Within r2SCAN meta-GGA, Co3Zn (P63/mmc) is found to have an atomic volume of 11.4 Å³/atom.

RhO (P42/mmc) was studied in r2SCAN meta-GGA, where its theoretical density equals 8.71 g/cc, its E_coh equals 4.81 eV/atom and its total DOS at the Fermi energy equals 0.598 per eV per atom.

Lu2Cu2In (P4/mbm, #127) was studied in r2SCAN meta-GGA, where its abs(ΔV) per H atom added equals 1.3 Å³.

Within r2SCAN meta-GGA, ZrB4 (P4/mbm, #127) is found to have a theoretical density of 4.77 g/cc, a formation energy ΔE_cp relative to the most competing phases of 224 meV/atom, an E_coh of 6.50 eV/atom and a total DOS at the Fermi energy of 0.20 per eV per atom.

MnO(OH)·H2O (P21) was studied in r²SCAN+rVV10, where its theoretical density equals 3.36 g/cc, its formation energy ΔE_cp relative to the most competing phases equals 29 meV/atom and its E_coh equals 4.15 eV/atom.

In experiments on RhP2 (P21/c), the density is 6.053 g/cm³ (arsenopyrite, 298 K). Within r2SCAN meta-GGA, arsenopyrite-type RhP2 (P21/c) is found to have a theoretical density of 6.04 g/cc, a formation energy ΔE_cp relative to the most competing phases of -38 meV/atom and an E_coh of 4.81 eV/atom.

Na2CoSi4O10 (P-1, #2) was studied in r²SCAN+U, where its theoretical density equals 2.89 g/cc and its formation energy ΔE_cp relative to the most competing phases equals -2 meV/atom.

Within HSE06 hybrid DFT, Na2MnH2O (Cmc2_1, #36) is found to have a computed energy gap of 3.45 eV.

YPt2Al (Pnma, #62) was studied in r2SCAN meta-GGA, where its theoretical density equals 11.37 g/cc, its formation energy ΔE_cp relative to the most competing phases equals 56 meV/atom, its E_coh equals 5.99 eV/atom and its total DOS at the Fermi energy equals 0.49 per eV per atom.

Within HSEsol, K2LiAlP2 (Ibam, #72) is found to have a computed E_g (direct) of 2.99 eV, a theoretical density of 2.15 g/cc and a formation energy ΔE_cp relative to the most competing phases of -76 meV/atom.

Within r2SCAN meta-GGA, Ti5Sn2S12 (C2/m, #12) is found to have an atomic volume of 23.1 Å³/atom.

Cs3PdSb (Cmcm, #63) was studied in r²SCAN+rVV10, where its maximum local magnetic moment equals 0.02 Bohr magnetons, its μ_0M_s equals 0.02 T and its magnitude of the spin polarisation P at the Fermi energy equals 48 %.

Within r²SCAN+rVV10, Cs4SrCdSe4 (I222, #23) is found to have an atomic volume of 40.3 Å³/atom.

Within DFT (PBE), Sc6NiSi2 (P-62m, #189) is found to have a theoretical density of 3.57 g/cc, a formation energy ΔE_cp relative to the most competing phases of 74 meV/atom, an E_coh of 4.80 eV/atom and a total DOS at the Fermi energy of 1.19 per eV per atom.

ScTiO2(AsO4) (Pna2_1, #33) was studied in r2SCAN meta-GGA, where its theoretical density equals 4.00 g/cc, its formation energy ΔE_cp relative to the most competing phases equals 98 meV/atom and its E_coh equals 5.84 eV/atom.

Within HSE06 hybrid DFT, RbNaTe (P4/nmm, #129) is found to have a computed E_g (direct) of 2.85 eV.

Within r²SCAN+rVV10, Li2MgPd3In2 (Pm, #6) is found to have a magnetization M of 0.00 Bohr magnetons per atom.

Within r²SCAN+rVV10, at 300 K with vibrations, HfP2 (Pnma) is found to have a vibrationally corrected r²SCAN volume at 300 K of 16.42 Å³/atom.

MgMn2Pt4Sn (Cmmm) was studied in DFT (PBE), where its atomic volume equals 15.9 Å³/atom.

SrCuScSe3 (Cmcm, #63) was studied in HSE06 hybrid DFT, where its computed E_g (direct) equals 1.81 eV.

Within DFT (PBE), Cs2GeO3 (Cmc2_1, #36) is found to have a magnetization M of 0.00 Bohr magnetons per atom.

SbICl8 (Cm, #8) was studied in r²SCAN+D4, where its magnetization M equals 0.00 Bohr magnetons per atom.

Measurements on K2Mn3S4 (orthorhombic) find a density of 2.83 g/cm³ (single crystal, X-ray). Within DFT (PBE), K2Mn3S4 (Ibam, #72) is found to have a theoretical density of 3.00 g/cc, a formation energy ΔE_cp relative to the most competing phases of -85 meV/atom and an E_coh of 3.80 eV/atom.

Within DFT (PBE), Tl3FeF6 (R-3) is found to have a magnetization M of 0.00 Bohr magnetons per atom.

double perovskite Ba2NiWO6 was studied in r²SCAN+rVV10, where its magnetization M equals 0.00 Bohr magnetons per atom.

Li5Mn3Sb4 (I-42m) was studied in r2SCAN meta-GGA, where its theoretical density equals 4.19 g/cc, its formation energy ΔE_cp relative to the most competing phases equals 43 meV/atom, its E_coh equals 2.81 eV/atom and its total DOS at the Fermi energy equals 0.20 per eV per atom.

CsBC2N4 (I-42d, #122) was studied in r²SCAN+rVV10, where its heat of formation equals -0.41 eV/atom.

Within r2SCAN meta-GGA, CsNa2Zn3As3 (P6_3/mcm, #193) is found to have a heat of formation of -0.48 eV/atom.

Within r2SCAN meta-GGA, KRa2IO6 (R-3, #148) is found to have a heat of formation of -1.90 eV/atom.

TlSrI3 (Pnma) (gap: HSE06) was studied in the Bethe-Salpeter equation (on r²SCAN's bands), where its E_b^BSE (lowest singlet exciton) equals 0.434 eV, its energy separation from S_1 to the first bright excitonic state equals 42 meV, its energy difference ΔE between the first non-dark singlet state and the lowest singlet state equals 42 meV, its total oscillator strength density of the lowest-lying bright exciton equals 0.63 per nm³, its polarization-maximized oscillator strength of the lowest bright excitonic transition equals 1.9 per nm³ and its singlet–triplet energy gap ΔE_ST equals 291.8 meV.

Measurements on Ca5Ge3 (I4/mcm) find a volume of 27.69 Å³/atom (diffraction). Within DFT (PBE), Ca5Ge3 (I4/mcm, #140) is found to have an atomic volume of 27.7 Å³/atom.

Within r2SCAN meta-GGA, Ba3Rh2CuAs3 (P-62m, #189) is found to have a computed energy gap of 0.00 eV.